Simulation summary

MS0 gives pyrochlore Sc2Si2O7 (Fd-3m) a computed minimum direct band gap of 4.630 eV.

hybrid DFT (HSE06) gives trigonal Cd2HgSe2Te (P3m1) a computed minimum direct band gap of 0.439 eV.

DSH predicts that orthorhombic InHI (Immm) has a computed minimum direct band gap of 2.394 eV.

rVV10 gives Cs2AgBr (P4/mmm) a computed minimum direct band gap of 1.591 eV.

DFT (PBEsol) predicts that Ba2SrW2O9 (R-3m) (+1.12% shear strain between [1-100] and [0001]) has a computed minimum direct band gap of 2.745 eV.

hybrid DFT (HSE06) predicts that BaIn2P2 (R-3m) has a computed minimum direct band gap of 0.636 eV.

hybrid DFT (HSE06) predicts that Cs2HgSiSe4 (I-42m) has a computed minimum direct band gap of 2.772 eV.

hybrid DFT (HSE06) predicts that trirutile MgTa2O6 (under uniaxial strain of +1.6% in the [110] direction, other dimensions fixed) has a computed minimum direct band gap of 4.422 eV, an E_strain of 3.591 meV/atom and a uniaxial normal stress (compression negative) of 6.193 GPa. When MgTa2O6 (P42/mnm) is measured, the optical gap is 4.28 eV (at an unstated temperature, from the absorption edge in transmission, on a single crystal).

DFT (PBEsol) predicts that trigonal Ge2Si (P3m1) (-2.25% (0001) biaxial strain, out-of-plane dimension fixed) has a computed minimum direct band gap of 0.949 eV.

HSE06+D3(BJ) predicts that monoclinic AsSeI (P21/m) has a computed minimum direct band gap of 1.758 eV, a hole effective mass (harmonic mean over directions) of 0.750 m_e, a Hill shear modulus of 9.98 GPa, an E_Hill of 26.30 GPa and a Hill-averaged Poisson ratio of 0.318.

DD-r2SCANH predicts that Ga2TeS (P63mc) (at 3 GPa) has a computed minimum direct band gap of 1.590 eV.

hybrid DFT (HSE06) predicts that monoclinic Ga2S3 (Cc) (P = 2 GPa) has a computed minimum direct band gap of 3.054 eV. Experimentally, Ga2S3 (Cc) at ambient pressure has a band gap of 3.2 eV.

DFT (r2SCAN) predicts that CdHgS2 (C2) (+2.4% biaxial strain in the (010) plane, other dimensions held) has a computed minimum direct band gap of 1.202 eV.

DFT (PBEsol) gives Mg2CdZnO4 (P-4m2) (-0.5% uniaxial strain along [001]) a computed minimum direct band gap of 1.319 eV.

DFT (r2SCAN) predicts that tetragonal Cs2KOI (P4/mmm) has a computed minimum direct band gap of 0.796 eV.

hybrid DFT (HSE06) gives MgLa2ZrO6 (R-3) a computed minimum direct band gap of 6.156 eV.

evGW0@r2SCAN gives SrSi2-type BaSi2 (+1% strain applied along the [001] axis) (remark: doubtful) a computed minimum direct band gap of 0.316 eV. Measurements on BaSi2 (Pnma) find a smallest direct gap of 1.39 eV (film, 500 nm, 295 K, direct absorption edge from photocurrent spectrum).

DFT (r2SCAN) predicts that rhombohedral ScCuOS (R-3m) has a computed minimum direct band gap of 1.929 eV.

TASK predicts that cubic MgTe (F-43m) has a computed minimum direct band gap of 4.702 eV. In experiments on MgTe (F-43m), the band gap is 3.6 eV.

DFT (r2SCAN) gives zinc-blende CdS (-2% strain applied along the [110] axis) a computed minimum direct band gap of 1.475 eV. Experiment gives unstrained CdS (F-43m) a band gap of 2.5 eV.

HSE06+D3(BJ) gives W4S5Se3 (P3m1) (at 1 GPa) a computed minimum direct band gap of 1.305 eV.

HISS predicts that trigonal ZnGa2SnO6 (P-3m1) has a computed minimum direct band gap of 2.078 eV.

LAK gives rhombohedral SnHfO3 (R3m) a computed minimum direct band gap of 3.295 eV.

hybrid DFT (HSE06) predicts that tetragonal ordered Sn0.125Si0.875 (P-4m2) (+2.4% (001) biaxial strain, out-of-plane dimension fixed) has a computed minimum direct band gap of 0.956 eV.